Simulation summary

trigonal IrAg$_{2}$CuAl$_{4}$ (space group P3m1), +1% equibiaxial strain in (0001); PET-OMat-S (machine-learned potential); V/N: 16.2 Å3/atom
SrSc2InGe (space group I4mm); BEEF-vdW; V/N: 27.2 Å3/atom
orthorhombic V$_{3}$GeN (space group Cmcm), +1.2% equibiaxial strain in (001); PBEsol; V/N: 11.7 Å3/atom
orthorhombic Al$_{3}$NAs$_{2}$ (space group Imm2); PBEsol; V/N: 17.8 Å3/atom
trigonal Sn$_{2}$ZnSb$_{2}$ (space group P3m1); SCAN+rVV10; V/N: 27.0 Å3/atom
tetragonal AuHg$_{2}$GaS$_{4}$ (space group I$\bar{4}$2m); LDA; V/N: 22.6 Å3/atom
HfOI2 (space group R3m); PET-OMAD-S+D3(BJ) (machine-learned potential); V/N: 22.2 Å3/atom
rhombohedral Ba$_{2}$TlVO$_{6}$ (space group R$\bar{3}$); HSE06 (remark: doubtful); V/N: 13.8 Å3/atom
fcc silver, +0.75% equibiaxial strain in (111); PBEsol (remark: doubtful: the k-mesh, or the interpolation on it, may be too coarse); V/N: 16.8 Å3/atom [experiment: unstrained Ag (Fm-3m): volume = 16.87 Å³/atom (diffraction)]
tetragonal KLaBr$_{4}$ (space group P4/mmm); PBEsol; V/N: 33.0 Å3/atom
monoclinic In$_{2}$PAs (space group Pm), +0.5% equibiaxial strain in (100); PET-OMAD-S (machine-learned potential); V/N: 26.9 Å3/atom
tetragonal CoAlGe (space group P4/nmm); MACE-MPA-0 (machine-learned potential); V/N: 15.0 Å3/atom
tetragonal Y$_{6}$Ru$_{4}$ZnCd (space group P4/mmm); PET-MAD-S 1.6 (machine-learned potential); V/N: 21.1 Å3/atom
orthorhombic Fe$_{3}$Pt$_{4}$Ga (space group Pmmm); r2SCAN; V/N: 14.1 Å3/atom
orthorhombic LiAgScAlSe$_{4}$ (space group Aem2); PBEsol; V/N: 24.8 Å3/atom
PtIrRuMo3 (space group Amm2, No. 38); PBEsol; V/N: 14.6 Å3/atom
rhombohedral Pt$_{3}$AuSi$_{6}$ (space group R$\bar{3}$m); MACE-MPA-0 (machine-learned potential); V/N: 16.6 Å3/atom
monoclinic In$_{3}$AlN$_{2}$As$_{2}$ (space group Cm); PBEsol; V/N: 19.4 Å3/atom
monoclinic Sc$_{6}$ZrSnO$_{2}$ (space group Cm); PBEsol; V/N: 18.0 Å3/atom
monoclinic C$_{2}$CdN$_{2}$Se$_{2}$ (space group P2$_{1}$/c); r2SCAN+D3(BJ); V/N: 20.1 Å3/atom
tetragonal CdHg$_{3}$Te$_{4}$ (space group I$\bar{4}$2m), +2% equibiaxial strain in (100); PET-OMAD-S (machine-learned potential); V/N: 34.9 Å3/atom
cubic HfFe$_{2}$Al (space group Fm$\bar{3}$m), uniaxial strain ∥ [110]: +2%; rVV10; V/N: 13.9 Å3/atom
monoclinic TaNiPt (space group C2/m); PBEsol; V/N: 14.5 Å3/atom
orthorhombic CBrN (space group Pmmn), +0.8% equibiaxial strain in (010); PET-OMat-S+D3(BJ) (machine-learned potential); V/N: 22.3 Å3/atom
tetragonal PbVO$_{2}$H (space group P4/mmm); HSE06; V/N: 11.7 Å3/atom
Co3Fe (space group P63/mmc); PET-OMat-S (machine-learned potential); V/N: 11.0 Å3/atom
orthorhombic PtGe$_{3}$Ni$_{2}$Si$_{3}$ (space group Amm2), under 16 GPa pressure; SevenNet-0 (machine-learned potential); V/N: 13.9 Å3/atom
monoclinic C$_{6}$H$_{14}$N$_{2}$ (space group P2$_{1}$/c), +1.5% equibiaxial strain in (001); HSE06+D3; V/N: 7.7 Å3/atom [experiment: unstrained C6H14N2 (P21/c): volume = 8.56 Å³/atom (170 K, diffraction)]
rhombohedral RhNi$_{3}$Ag$_{4}$ (space group R3m); PBEsol; V/N: 14.0 Å3/atom
Ca3SnF2 (space group Cmcm); HSE06; V/N: 23.2 Å3/atom
tetragonal WGa (space group I4$_{1}$/amd); MACE-MPA-0 (machine-learned potential); V/N: 15.2 Å3/atom
orthorhombic SiS2 (space group Ibam); PBEsol+D3 (remark: doubtful: it relaxed to a cell whose proportions differ from the given one's by over 8%); V/N: 22.8 Å3/atom [experiment: volume = 24.96 Å³/atom (diffraction)]